When Pu2NaCl8 (C2/m) is calculated with r2SCAN+rVV10, the net magnetic moment is 0.0 μB/atom.

When Ir3Ba2O10 (C2/m) is calculated with r²SCAN, the net magnetic moment is 0.0 μB/atom.

We ran r²SCAN on KIr4O8 (I4/m) and found that its net magnetic moment is 0.2 μB/atom.

We ran r2SCAN+U+rVV10 on Cs2AgFeBr6 (Fm-3m) and found that its net magnetic moment is 0.0 μB/atom.

We ran r²SCAN on ZrMnSi2 (Immm) and found that its net magnetic moment is 0.0 μB/atom.

We ran r2SCAN+rVV10 on GdSb (Fm-3m) and found that its net magnetic moment is 0.0 μB/atom.

We ran r²SCAN on Sc6CP2 (P2_1/c) and found that its net magnetic moment is 0.2 μB/atom.

We ran r2SCAN+U+rVV10 on MnHgRbCl5 (C2/c) and found that its net magnetic moment is 0.0 μB/atom.

When Ba3Ce2NpN6 (C2/m) is calculated with r²SCAN, the net magnetic moment is 0.2 μB/atom.

We ran r2SCAN+U on K2SrNiN6O12 (Fm-3) and found that its net magnetic moment is 0.1 μB/atom.

We ran r²SCAN on CsUBS4 (P21/m) and found that its net magnetic moment is 0.3 μB/atom.

We ran r²SCAN on antiperovskite NiFe3N and found that its net magnetic moment is 1.8 μB/atom. In the lab, NiFe3N (Pm-3m) shows a saturation moment per atom of 1.43 μB (powder).

We ran r²SCAN on Ta2CuO6 (P-1) and found that its net magnetic moment is 0.0 μB/atom.

When NpNa5O4 (C2/m) is calculated with r2SCAN+U, the net magnetic moment is 0.0 μB/atom.

We ran r2SCAN+U on NiLaO3 (Pm-3m) and found that its net magnetic moment is 0.2 μB/atom.

We ran r²SCAN on Cu2Pt3Ni (P4/mmm) and found that its net magnetic moment is 0.0 μB/atom.